LDA predicts that Ga5AlP5As (space group Cm) has a shortest distance from As to its first shell of neighbours of 2.321 Å and a longest distance from As to its first shell of neighbours of 2.436 Å.
PBEsol gives C54 TiGe2 (space group Fddd) (-0.75% uniaxial deformation along [010]) a lattice constant a of 4.996 Å, a lattice constant b of 8.463 Å, a lattice constant c of 8.739 Å, a density of 6.943 g/cm³, a mean distance to the nearest neighbour of 2.610 Å and a shortest distance from Ge to its first shell of neighbours of 2.610 Å. Experimentally, TiGe2 (Fddd) has a = 8.611, b = 5.031, c = 8.789 Å (powder XRD, on the paper's own axes). Experimentally, unstrained TiGe2 (TiSi2 type, Fddd) has a density of 6.69 g/cm³ (X-ray).
r2SCAN gives ScPb2NbO6 (space group Pmm2) (+1% uniaxial deformation along [010]) an energy relative to the unstrained cell of 0.679 meV/atom and a uniaxial stress, positive in tension of 1.696 GPa.
PBE gives VMgAs (space group Fmm2) a net magnetic moment of 0.29 μB per atom.
PET-MAD-S 1.6 (machine-learned potential) predicts that ordered Na0.8Li0.2F (space group I4/mmm) ((001) biaxial strain, ε = -2%) has an energy relative to the unstrained cell of 4.144 meV/atom and a mean in-plane stress, positive in tension of -3.049 GPa.
PBEsol predicts that Sr2ZrGeO6 (space group Fm-3m) (P = 5 GPa) has a volume of 12.1 Å³ per atom.
PBEsol predicts that Ti2CoCu (space group Pm) (cell parameters taken from Zr2CoCu) has a mean distance to the nearest neighbour of 2.547 Å and a mean distance from the Ti site to its 7 nearest neighbours of 2.721 Å.
PBEsol predicts that LaScO3 (space group P63/mmc) (+2% uniaxial deformation along [0001]) has a lowest optical phonon at the zone centre (negative if imaginary) of 75.54 cm⁻¹ and a mean electronic relative permittivity of 4.482.
rev-vdW-DF2 predicts that SnF4 (space group I4/mmm) ((001) biaxial strain, ε = -1.6%) has a theoretical band gap of 3.09 eV.
PBEsol gives Ga2AlAs2Sb (space group Imm2) (+1.5% uniaxial deformation along [100]) an energy relative to the unstrained cell of 1.643 meV/atom and a uniaxial stress, positive in tension of 1.425 GPa.
PET-OMat-S (machine-learned potential) gives InAlNSb (space group P3m1) (-1% uniaxial strain along [0001]) (remark: without LO-TO splitting) a highest zone-center phonon frequency of 649 cm⁻¹.
SCAN predicts that TiWGe (space group P-62m) (P = 3 GPa) has a density of states within about 0.2 eV of the Fermi level of 0.778 states/eV per atom.
PBE gives Bi2FeAlO6 (space group R-3) (-2% biaxial strain in the (0001) plane) (remark: doubtful) a hole mass (harmonic mean over directions) of 3.326 m_e.
PBE+U gives Cs4V2O7 (space group P63/mmc) a lattice constant a of 6.597 Å and a lattice constant c of 17.54 Å.
PET-OMat-S (machine-learned potential) gives cubic Na3Bi a volume of 28.7 Å³ per atom.
PBEsol predicts that CdF2 (space group P42/mnm) (-1.2% biaxial strain in the (001) plane) (remark: doubtful) has a hole mass (harmonic mean over directions) of 2.590 m_e.